Simulation summary

| Formula | Space group | System | Method | Remark | Total magnetic moment per atom [Bohr magnetons per atom] | measured |
|---|---|---|---|---|---|---|
| La5V2Ru3 | I213 | - | GGA-PBE | - | 0.4 | - |
| RbCu2FeF6 | Fm-3m | - | PBE+U | - | 0.5 | - |
| Pd3Ni3Mn2N2 | P4mm | on the lattice of Pd3Ni3Zn2N2 | r²SCAN | - | 1.0 | - |
| Y3CoB7 | Cmcm | - | GGA-PBE | - | 0.0 | - |
| MnPtNi6 | P4/mmm | - | DFT-LDA | - | 0.6 | - |
| TiAlO3 | R3c | - | DFT-LDA | - | 0.2 | - |
| Fe2Co3PtNi2 | Pmmm | - | GGA-PBEsol | - | 1.5 | - |
| ScBi2FeO6 | R3 | -1% biaxial strain in the (0001) plane | r²SCAN | not the ground state | 0.5 | - |
| Sr2MnCoO6 | Fm-3m | -2.4% uniaxial strain along [110], other dimensions held | GGA-PBE | - | 0.6 | - |
| NaCrSe2 | R-3m | on the lattice of NaCrS2 | GGA-PBEsol | - | 0.8 | - |
| SnReSe4 | P2/m | at 1.5 GPa | GGA-PBEsol | - | 0.0 | - |
| RbFeF4 (rubidium tetrafluoroferrate(III)) | P4/mmm | +2% biaxial strain in the (001) plane | GGA-PBEsol | - | 0.0 | - |
| WVO4 | Cmmm | +2.4% uniaxial strain along [100], other dimensions held | WC | - | 0.3 | - |
| rutile FeF2 | P42/mnm | +2% uniaxial strain along [100] | GGA-PBE | - | 0.0 | FeF2 (amorphous): saturation moment per atom 1.3 μB (film, approximate; saturated at high field, below 21 K, magnetization) |
| Fe5B2P | I4/mcm | +4.5% biaxial strain in the (001) plane | rev-vdW-DF2 | - | 1.0 | Fe5B2P (I4/mcm): net moment 1.07 μB/atom (with about 12% of the phosphorus replaced by boron, at 2 K, by magnetometry, on a single crystal) |
| mawbyite (H2PbFe2As2O10) | - | spins ferromagnetic | GGA-PBE | - | 0.6 | - |
| RuMn3O8 | Pm | +1.6% uniaxial strain along [100] | GGA-PBEsol | not the ground state; doubtful | 0.6 | - |
| V2OsO6 | P42/mnm | - | PBE+U | - | 0.5 | - |
| Ba5Cr2BiO10 | I4/mmm | - | r²SCAN | - | 0.3 | - |
| Mn3Fe3Sn2N2 | P-4m2 | +1.6% biaxial strain in the (100) plane, other dimensions held | GGA-PBE | - | 1.2 | - |
| AlMn | P4/mmm | - | r2SCAN+rVV10 | not the ground state; doubtful: it relaxed to a cell whose proportions differ from the given one's by over 8% | 0.0 | - |
| L10 PdFe | P4/mmm | - | revPBE | - | 1.6 | PdFe (alloy, Fm-3m): saturation moment per atom 1.685 μB (magnetic induction) |
| GdZnTl | P63/mmc | +0.8% biaxial strain in the (0001) plane | PBE+U | - | 2.5 | - |
| FePdCo2 | I4/mmm | -1.2% biaxial strain in the (001) plane | WC | - | 1.6 | - |